DFT results

Calculations on GaNbO4 (No. 65) (+0.5% biaxial strain parallel to (001)) with PBE (remark: without LO-TO splitting) yield a top optical phonon of 762 cm⁻¹.
Calculations on Z-phase NbCrN (-1.5% biaxial strain parallel to (001)) with r²SCAN (remark: without LO-TO splitting) yield a top optical phonon of 613 cm⁻¹.
With PET-OMat-S (machine-learned potential), we obtain for Ru11Ni (No. 187) (remark: without LO-TO splitting) a top optical phonon of 260 cm⁻¹.
With PBEsol, we obtain for macedonite (PbTiO3) (+2.4% biaxial strain parallel to (001)) (remark: doubtful; without LO-TO splitting) a top optical phonon of 603 cm⁻¹. As measured, unstrained PbTiO3 (tetragonal, P4mm) has a highest zone-centre phonon of 794 cm⁻¹ (single crystal, A1(LO3) mode, Raman).
Calculations on orthorhombic Ca2Si (No. 62) with r²SCAN (remark: without LO-TO splitting) yield a top optical phonon of 270 cm⁻¹.
Calculations on TeSe5 (C2) with PBE (remark: without LO-TO splitting) yield a top optical phonon of 223 cm⁻¹.
With PET-MAD-S 1.6 (machine-learned potential), we obtain for CsRbSnBrI5 (No. 44) (remark: without LO-TO splitting) a top optical phonon of 185 cm⁻¹.
Calculations on ZrS3 (No. 11) with MACE-MPA-0+D3(BJ) (machine-learned potential) (remark: without LO-TO splitting) yield a top optical phonon of 491 cm⁻¹. In experiments on it, the highest zone-centre phonon is 525 cm⁻¹ (Raman).
Calculations on YPbPS (No. 123) with PBE (remark: without LO-TO splitting) yield a top optical phonon of 197 cm⁻¹.
With Stillinger-Weber (force field), we obtain for CdZnSSe (P3m1) (at 2 GPa) (remark: without LO-TO splitting) a top optical phonon of 436 cm⁻¹.
Calculations on cubic perovskite PbSnO3 (No. 221) with PBE (remark: without LO-TO splitting) yield a top optical phonon of 636 cm⁻¹.
With SevenNet-0 (machine-learned potential), we obtain for K5LiF6 (No. 164) (remark: without LO-TO splitting) a top optical phonon of 395 cm⁻¹.
Calculations on Fe2Co2Pt3 (No. 107) with PET-OMat-S (machine-learned potential) (remark: without LO-TO splitting) yield a top optical phonon of 254 cm⁻¹.
Calculations on Ga (No. 64) (under 4 GPa pressure) with PBE (remark: without LO-TO splitting) yield a top optical phonon of 247 cm⁻¹. Experimentally, Ga (Cmce) at ambient pressure has a highest zone-centre phonon of 246 cm⁻¹ (Raman scattering).
With r²SCAN, we obtain for WN (P63mc) (remark: without LO-TO splitting) a top optical phonon of 713 cm⁻¹.
With rev-vdW-DF2, we obtain for beta-H2NiO2 (+1.5% biaxial strain parallel to (0001)) (remark: without LO-TO splitting) a top optical phonon of 3593 cm⁻¹. In the lab, unstrained H2NiO2 (beta, brucite type, P-3m1) shows a highest zone-centre phonon of 3636 cm⁻¹ (powder, 300 K, FTIR transmission).